At the PBEsol level, BaAl2SnO6 (barium aluminum tin oxide) [P4/mmm, No. 123] shows a volume of 10.7 Å³/atom. At the PET-OMat-S (machine-learned potential) level, CaYSe2 (calcium yttrium selenide) [Imma, No. 74] shows a bulk modulus of 60 GPa. At the PBEsol level, HgSbTe2 [Amm2, No. 38] shows a volume of 28.8 Å³/atom. At the r²SCAN+rVV10 level, MnPtSe3S [Pm] (spins parallel) shows a net moment of 0.50 μB/atom. At the PBEsol level, Pd2Pt2Al [I4/mmm] (+3% uniaxial strain along [100]) shows a density of states within about 0.2 eV of the Fermi level of 1.018 states/eV per atom and a uniaxial stress, positive in tension of 2.991 GPa. According to PBEsol, PtFe2Ni5 intermetallic [Cmmm, No. 65] has a net moment of 1.11 μB/atom. At the PET-OMat-S (machine-learned potential) level, V5Mo4 intermetallic [P-3m1, No. 164] shows a volume of 14.4 Å³/atom. According to SevenNet-l3i5 (machine-learned potential), Ag3CuSe2 (silver copper selenide) [R32, No. 155] has an elastic constant C44 of 4.83 GPa, a Poisson's ratio (Hill average) of 0.394, a longitudinal speed of sound in a polycrystal of 2.734 km/s, a transverse speed of sound in a polycrystal of 1.143 km/s and an elastic Debye temperature of 137.4 K. At the PBEsol level, ScRu2BP [Cmcm] shows an elastic Debye temperature of 425.6 K. At the PBEsol+DMFT level, MoTa2Se4Te2 [P3m1, No. 156] shows a largest lasting moment of a d shell in the paramagnet of 0.082 μB, a largest instantaneous moment of a d shell of 1.777 μB and a mass enhancement of the quasiparticles of 1.016. According to PBEsol+D3, CO2 phase III has a volume of 12.5 Å³/atom. In experiments on CO2 (Pa-3), the volume is 14.82 Å³/atom (150 K, diffraction). At the r2SCAN level, Cu3AsTe4 [Pmn21] (+1.5% biaxial strain in the (001) plane, other dimensions held) shows a mean distance to the nearest neighbour of 2.580 Å, a shortest distance from Te to its first shell of neighbours of 2.555 Å and a longest distance from Te to its first shell of neighbours of 2.721 Å. At the mBEEF level, RuRhAl4 intermetallic [Cmmm, No. 65] (remark: doubtful: it includes the strain energy of another functional's geometry) shows an energy of formation of -0.83 eV/atom. At the MACE-MPA-0 (machine-learned potential) level, CeCoNiAs2 (cerium cobalt nickel arsenide) [P4/nmm, No. 129] shows an energy of formation of -0.82 eV/atom. According to HSE06+D3(BJ), Mo3WSe8 (molybdenum tungsten selenide) [P-6m2, No. 187] has a calculated band gap of 1.43 eV. According to PBEsol, Sr2PtCd3Ga4 intermetallic [P-4m2, No. 115] has a volume of 22.1 Å³/atom.